Computed values

Experiment gives ErAs (Fm-3m) a volume of 23.54 Å³/atom (diffraction). We ran r2SCAN on ErAs (P6$_{3}$/mmc) and found that its volume is 24.1 Å³/atom.

As measured, SrCuF4 (I4/mcm) has a volume of 14.16 Å³/atom (diffraction). We ran r2SCAN on SrCuF4 (Cmc21) and found that its volume is 13.6 Å³/atom.

We ran r2SCAN on NaAs (P2$_{1}$2$_{1}$2$_{1}$) and found that its volume is 24.1 Å³/atom.

When Cu2O5S (C2/m) is measured, the volume is 11.94 Å³/atom (diffraction). We ran r²SCAN+D4 on dolerophanite (Cu$_{2}$O$_{5}$S) and found that its volume is 11.7 Å³/atom.